{"compound": "α-titanium", "system": "under biaxial strain of +2.4% in the (0001) plane", "method": "DFT (PBEsol)", "unit-cell parameter a [Å]": 2.966, "c lattice constant [Å]": 4.493, "mass density [g cm⁻³]": 4.644, "mean nearest-neighbour distance [Å]": 2.825, "minimum first-shell distance around Ti [Å]": 2.825, "d_max from Ti to its first coordination shell [Å]": 2.966, "experiment": "unstrained Ti (P63/mmc): density 4.5 g/cm³ (wire); unstrained Ti (cph, P63/mmc): a = 2.95, c = 4.68 Å"}
{"compound": "2H-copper(I) aluminate", "space_group": "P63/mmc, No. 194", "system": "uniaxially strained by -1.5% along [0001]", "method": "DFT (PBEsol)", "unit-cell parameter a [Å]": 2.862, "c lattice constant [Å]": 11.12, "mass density [g cm⁻³]": 5.161, "mean nearest-neighbour distance [Å]": 1.850, "minimum first-shell distance around Cu [Å]": 1.832, "d_max from Cu to its first coordination shell [Å]": 1.832, "experiment": "unstrained CuAlO2 (P63/mmc): a = 2.858, c = 11.293 Å (diffraction); unstrained CuAlO2 (delafossite, R-3m): density 5.06 g/cm³"}
{"compound": "GeSi2N4", "space_group": "P21/m", "system": "+1.6% uniaxial strain along [001]", "method": "DFT (PBE)", "unit-cell parameter a [Å]": 7.779, "b-axis length [Å]": 2.977, "c lattice constant [Å]": 7.944, "mass density [g cm⁻³]": 3.861, "mean nearest-neighbour distance [Å]": 1.761, "minimum first-shell distance around Si [Å]": 1.742}
{"compound": "KFe2Al9", "space_group": "P6/mmm", "method": "DFT (PBE)", "unit-cell parameter a [Å]": 8.045, "c lattice constant [Å]": 3.893}
{"compound": "monoclinic ordered Ga0.75Al0.25N", "space_group": "Cm, No. 8", "system": "under biaxial strain of -2% in the (010) plane", "method": "DFT (PBE)", "unit-cell parameter a [Å]": 11.53, "b-axis length [Å]": 3.238, "c lattice constant [Å]": 5.421, "mass density [g cm⁻³]": 5.430, "mean nearest-neighbour distance [Å]": 1.917, "minimum first-shell distance around Al [Å]": 1.889}
{"compound": "rhombohedral In4GaAs2Sb3", "space_group": "R3m, No. 160", "method": "DFT (PBE)", "unit-cell parameter a [Å]": 4.516, "c lattice constant [Å]": 55.36, "mass density [g cm⁻³]": 5.319, "mean nearest-neighbour distance [Å]": 2.728, "minimum first-shell distance around Sb [Å]": 2.706, "d_max from Sb to its first coordination shell [Å]": 2.866}
{"compound": "hexagonal ThGa2", "space_group": "P6/mmm, No. 191", "system": "under biaxial strain of -0.75% in the (0001) plane", "method": "DFT (PBEsol)", "unit-cell parameter a [Å]": 4.188, "c lattice constant [Å]": 4.224, "mass density [g cm⁻³]": 9.613, "mean nearest-neighbour distance [Å]": 2.682, "minimum first-shell distance around Ga [Å]": 2.418, "d_max from Ga to its first coordination shell [Å]": 2.418, "experiment": "unstrained ThGa2 (P6/mmm): a = 4.249, c = 4.253 Å (diffraction)"}
{"compound": "orthorhombic Sc6InAlN8", "space_group": "Pmmm, No. 47", "method": "DFT (PBE)", "unit-cell parameter a [Å]": 3.183, "b-axis length [Å]": 6.340, "c lattice constant [Å]": 9.036, "mass density [g cm⁻³]": 4.768, "mean nearest-neighbour distance [Å]": 2.193, "minimum first-shell distance around Al [Å]": 2.178}
{"compound": "monoclinic Ga2Al2GeO8", "space_group": "C2/m, No. 12", "system": "uniaxially strained by +0.5% along [010]", "method": "DFT (PBEsol)", "unit-cell parameter a [Å]": 11.90, "b-axis length [Å]": 2.969, "c lattice constant [Å]": 9.286, "mass density [g cm⁻³]": 4.863, "mean nearest-neighbour distance [Å]": 1.847, "minimum first-shell distance around Ge [Å]": 1.845}
{"compound": "hexagonal HfPt6Si6", "space_group": "P6/mmm, No. 191", "system": "under 2.5 GPa pressure", "method": "DFT (PBEsol)", "unit-cell parameter a [Å]": 5.430, "c lattice constant [Å]": 7.703, "mass density [g cm⁻³]": 12.81, "mean nearest-neighbour distance [Å]": 2.484, "minimum first-shell distance around Hf [Å]": 2.646, "d_max from Hf to its first coordination shell [Å]": 2.646}
{"compound": "orthorhombic AuCuIn8", "space_group": "C222, No. 21", "system": "under biaxial strain of -4.5% in the (001) plane", "method": "DFT (PBEsol)", "unit-cell parameter a [Å]": 5.913, "b-axis length [Å]": 11.39, "c lattice constant [Å]": 6.694, "mass density [g cm⁻³]": 8.682, "mean nearest-neighbour distance [Å]": 2.714, "minimum first-shell distance around Cu [Å]": 2.669}
{"compound": "monoclinic ordered AlW0.5Mo0.5", "space_group": "C2/m, No. 12", "system": "under biaxial strain of +1% in the (001) plane", "method": "r2SCAN meta-GGA", "unit-cell parameter a [Å]": 5.488, "b-axis length [Å]": 8.622, "c lattice constant [Å]": 2.712, "mass density [g cm⁻³]": 9.020, "mean nearest-neighbour distance [Å]": 2.701, "minimum first-shell distance around W [Å]": 2.701}
{"compound": "L10 PtPd", "space_group": "P4/mmm", "system": "-0.75% biaxial strain in the (001) plane", "method": "DFT (PBE)", "unit-cell parameter a [Å]": 2.772, "c lattice constant [Å]": 3.986, "mass density [g cm⁻³]": 16.34, "mean nearest-neighbour distance [Å]": 2.772, "minimum first-shell distance around Pt [Å]": 2.772, "d_max from Pt to its first coordination shell [Å]": 2.795}
{"compound": "monoclinic SbNiS3", "space_group": "C2/m, No. 12", "system": "under 3 GPa pressure", "method": "rVV10", "unit-cell parameter a [Å]": 6.684, "b-axis length [Å]": 10.62, "c lattice constant [Å]": 5.970, "mass density [g cm⁻³]": 4.749, "mean nearest-neighbour distance [Å]": 2.369, "minimum first-shell distance around S [Å]": 2.316}
{"compound": "orthorhombic ordered Hf0.5Ti0.5O2", "space_group": "Pmmn, No. 59", "method": "DFT (PBE)", "unit-cell parameter a [Å]": 3.465, "b-axis length [Å]": 3.537, "c lattice constant [Å]": 10.48, "mass density [g cm⁻³]": 7.506, "mean nearest-neighbour distance [Å]": 1.981, "minimum first-shell distance around Ti [Å]": 1.940, "experiment": "Hf0.5Ti0.5O2 (Pbcn): density 7.21 g/cm³"}
{"compound": "trigonal SrZn2Sb2", "space_group": "P-3m1, No. 164", "system": "under 1 GPa pressure", "method": "DFT (PBEsol)", "unit-cell parameter a [Å]": 4.455, "c lattice constant [Å]": 7.544, "mass density [g cm⁻³]": 5.915, "mean nearest-neighbour distance [Å]": 2.793, "minimum first-shell distance around Sr [Å]": 3.276, "d_max from Sr to its first coordination shell [Å]": 3.276, "experiment": "SrZn2Sb2 (P-3m1) at ambient pressure: a = 4.5, c = 7.716 Å (polycrystal, powder X-ray diffraction)"}
{"compound": "orthorhombic TaReS2Te2", "space_group": "Imm2, No. 44", "method": "r2SCAN meta-GGA", "unit-cell parameter a [Å]": 7.096, "b-axis length [Å]": 7.595, "c lattice constant [Å]": 10.29, "mass density [g cm⁻³]": 8.223, "mean nearest-neighbour distance [Å]": 2.509, "minimum first-shell distance around Ta [Å]": 2.357}
{"compound": "CaZn2As2", "space_group": "P-3m1", "method": "DFT (PBEsol)", "unit-cell parameter a [Å]": 4.126, "c lattice constant [Å]": 6.920, "mass density [g cm⁻³]": 5.220, "mean nearest-neighbour distance [Å]": 2.598, "experiment": "a = 4.162, c = 7.01 Å (CaAl2Si2 type, X-ray diffraction), density 5.06 g/cm³ (CaAl2Si2 type, X-ray density, X-ray diffraction)"}
{"compound": "orthorhombic Ag5PS4Cl2", "space_group": "Amm2, No. 38", "system": "under biaxial strain of -0.8% in the (010) plane", "method": "DFT (PBE)", "unit-cell parameter a [Å]": 7.387, "b-axis length [Å]": 11.32, "c lattice constant [Å]": 6.302, "mass density [g cm⁻³]": 4.851, "mean nearest-neighbour distance [Å]": 2.351, "minimum first-shell distance around Cl [Å]": 2.614, "experiment": "Ag5PS4Cl2 (Amm2): a = 7.44, b = 11.17, c = 6.3 Å (single crystal, 296 K, single-crystal X-ray diffraction, on the paper's own axes)"}
{"compound": "PbSiAs2", "space_group": "P3m1", "method": "DFT (PBEsol)", "unit-cell parameter a [Å]": 4.369, "c lattice constant [Å]": 6.455, "mass density [g cm⁻³]": 5.993, "mean nearest-neighbour distance [Å]": 2.527}
{"compound": "SrPbZr2O6", "space_group": "Pmm2", "system": "at 7.5 GPa", "method": "DFT (PBE)", "unit-cell parameter a [Å]": 4.098, "b-axis length [Å]": 8.222, "c lattice constant [Å]": 4.174, "mass density [g cm⁻³]": 6.770, "mean nearest-neighbour distance [Å]": 2.145, "minimum first-shell distance around Sr [Å]": 2.697}
{"compound": "monoclinic ordered Hf0.75Zr0.25Se2", "space_group": "P2/m, No. 10", "system": "under biaxial strain of +1.5% in the (100) plane", "method": "PBE+D3(BJ)", "unit-cell parameter a [Å]": 6.031, "b-axis length [Å]": 7.561, "c lattice constant [Å]": 6.538, "mass density [g cm⁻³]": 7.009, "mean nearest-neighbour distance [Å]": 2.681, "minimum first-shell distance around Se [Å]": 2.680}
{"compound": "tetragonal CoNi2Cu", "space_group": "I-4m2, No. 119", "method": "DFT (PBEsol)", "unit-cell parameter a [Å]": 3.463, "c lattice constant [Å]": 7.078, "mass density [g cm⁻³]": 9.386, "mean nearest-neighbour distance [Å]": 2.449}
{"compound": "R8 elemental silicon", "method": "DFT (PBE)", "unit-cell parameter a [Å]": 9.454, "c lattice constant [Å]": 5.669, "mass density [g cm⁻³]": 2.551, "mean nearest-neighbour distance [Å]": 2.370, "minimum first-shell distance around Si [Å]": 2.366, "d_max from Si to its first coordination shell [Å]": 2.426, "experiment": "Si (Fd-3m): density 2.3 g/cm³ (bulk)"}